{"compound": "beta-indium monoselenide", "system": "+1% (0001) biaxial strain", "method": "r2SCAN+D3(BJ)", "cell length a [Å]": 4.061, "cell parameter along the c axis [Å]": 16.84, "mass density [g cm⁻³]": 5.351, "average nearest-neighbor distance [Å]": 2.654, "minimum distance from In to its nearest neighbors [Å]": 2.654, "longest In–neighbour distance in the first coordination sphere [Å]": 2.789, "expt.": "unstrained InSe (P63/mmc): a = 4, c = 16.62 Å (powder, X-ray diffraction); unstrained InSe (hexagonal, P63/mmc): density = 5.55 g/cm³"}
{"compound": "BaSrCuP2", "space_group": "Cmc21", "system": "+1% biaxial strain in the (001) plane", "method": "r²SCAN", "cell length a [Å]": 4.182, "b lattice parameter [Å]": 17.81, "cell parameter along the c axis [Å]": 7.359, "mass density [g cm⁻³]": 4.246, "average nearest-neighbor distance [Å]": 2.644, "minimum distance from Sr to its nearest neighbors [Å]": 3.088}
{"compound": "VTiGe₄", "space_group": "F222, orthorhombic", "system": "+1.6% (001) biaxial strain", "method": "r²SCAN", "cell length a [Å]": 5.003, "b lattice parameter [Å]": 8.640, "cell parameter along the c axis [Å]": 8.599, "mass density [g cm⁻³]": 6.957, "average nearest-neighbor distance [Å]": 2.588, "minimum distance from Ti to its nearest neighbors [Å]": 2.586}
{"compound": "Ba₂Ca₂Zn₂AsPBi₂", "space_group": "Cm, monoclinic", "system": "external pressure of 1.5 GPa", "method": "HSE06", "cell length a [Å]": 18.12, "b lattice parameter [Å]": 4.452, "cell parameter along the c axis [Å]": 7.088, "mass density [g cm⁻³]": 5.862, "average nearest-neighbor distance [Å]": 2.854, "minimum distance from Bi to its nearest neighbors [Å]": 2.757}
{"compound": "C₅FeSe₅", "space_group": "C2/c, monoclinic", "system": "+2% (100) biaxial strain", "method": "r2SCAN+rVV10", "cell length a [Å]": 13.43, "b lattice parameter [Å]": 7.836, "cell parameter along the c axis [Å]": 11.58, "mass density [g cm⁻³]": 3.086, "average nearest-neighbor distance [Å]": 1.692, "minimum distance from C to its nearest neighbors [Å]": 1.681}
{"compound": "NiRuDy", "space_group": "Imma, orthorhombic", "system": "-2.4% (100) biaxial strain", "method": "PBEsol", "cell length a [Å]": 5.144, "b lattice parameter [Å]": 4.963, "cell parameter along the c axis [Å]": 7.265, "mass density [g cm⁻³]": 11.54, "average nearest-neighbor distance [Å]": 2.657, "minimum distance from Ni to its nearest neighbors [Å]": 2.482}
{"compound": "Au₃BaGe", "space_group": "I4mm, tetragonal", "method": "r²SCAN", "cell length a [Å]": 4.808, "cell parameter along the c axis [Å]": 10.14, "mass density [g cm⁻³]": 11.34, "average nearest-neighbor distance [Å]": 2.736}
{"compound": "ZnTe", "space_group": "P6422", "system": "-2.4% biaxial strain in the (11-20) plane", "method": "HSE06", "cell length a [Å]": 4.257, "cell parameter along the c axis [Å]": 9.492, "mass density [g cm⁻³]": 6.319, "average nearest-neighbor distance [Å]": 2.661, "minimum distance from Te to its nearest neighbors [Å]": 2.657, "longest Te–neighbour distance in the first coordination sphere [Å]": 2.691, "expt.": "unstrained ZnTe (zincblende, F-43m): density = 5.7 g/cm³"}
{"compound": "C₇H₃ClN₂O₂", "space_group": "P-1, triclinic", "system": "+1.5% (001) biaxial strain", "method": "HSE06+D3", "cell length a [Å]": 7.297, "b lattice parameter [Å]": 7.843, "cell parameter along the c axis [Å]": 7.714, "mass density [g cm⁻³]": 1.561, "average nearest-neighbor distance [Å]": 1.222, "minimum distance from H to its nearest neighbors [Å]": 1.081, "expt.": "C7H3ClN2O2 (P-1): a = 7.226, b = 7.761, c = 7.797 Å (single crystal, 294 K, single-crystal X-ray diffraction, on the paper's own axes)"}
{"compound": "LuKO₂", "space_group": "P6₃/mmc, hexagonal", "method": "HSE06", "cell length a [Å]": 3.392, "cell parameter along the c axis [Å]": 12.43, "mass density [g cm⁻³]": 6.598, "average nearest-neighbor distance [Å]": 2.394, "minimum distance from K to its nearest neighbors [Å]": 2.775, "longest K–neighbour distance in the first coordination sphere [Å]": 2.775}
{"compound": "HfCrNaTe₄", "space_group": "Cm, monoclinic", "system": "ferromagnetic", "method": "r²SCAN", "cell length a [Å]": 15.77, "b lattice parameter [Å]": 4.059, "cell parameter along the c axis [Å]": 6.917, "mass density [g cm⁻³]": 5.770, "average nearest-neighbor distance [Å]": 2.855, "conventional unit-cell parameter β [degrees]": 96.81}
{"compound": "AuNiCr₂", "space_group": "P4/mmm, tetragonal", "method": "PBEsol", "cell length a [Å]": 3.618, "cell parameter along the c axis [Å]": 3.910, "mass density [g cm⁻³]": 11.67, "average nearest-neighbor distance [Å]": 2.558, "minimum distance from Cr to its nearest neighbors [Å]": 2.558, "longest Cr–neighbour distance in the first coordination sphere [Å]": 2.664}